Calculated properties

Co5Al4Si [No. 123], (111) slab / DFT (r2SCAN) / surface formation energy: 2.3 J m⁻²
LiNi2GaO4 [No. 65] / r2SCAN+U / rigidity modulus: 104 GPa / Young's modulus E: 262 GPa
NaAlTe2 [I4/mcm] / the RPA on formation and cohesion (on r2SCAN's orbitals) / cohesive energy E_coh from ACFDT-RPA: 3.05 eV/atom / formation energy in the random phase approximation: -0.89 eV/atom
TiAl3-type TaPd3 / DFT (r2SCAN) / formation energy per atom: -0.5 eV/atom; vs experiment: formation enthalpy = -144.4 kJ/mol (direct synthesis calorimetry at 1473 K)
BaLaMgRuO6 [No. 82], (100) slab / DFT (r2SCAN) / E_vac − E_VBM: 5.5 eV
CaNi2SiAs [I4mm] / r2SCAN+DMFT at 600 K with a fixed double counting, paramagnetic / paramagnetic DMFT band gap: 0.0 eV / mass enhancement m*/m from DFT+DMFT: 1.22
Na4ReN3 [No. 9] / DFT (r2SCAN) / net spin moment: 0.0 μB per atom
KV3O7 [No. 12] / r2SCAN+U (remark: the magnetic order is undecided) / highest magnetic moment on any atom: 0.71 Bohr magnetons / magnetization: 0.16 T / energy gain of the FM state over the most stable alternative spin configuration: 0.0 meV per magnetic atom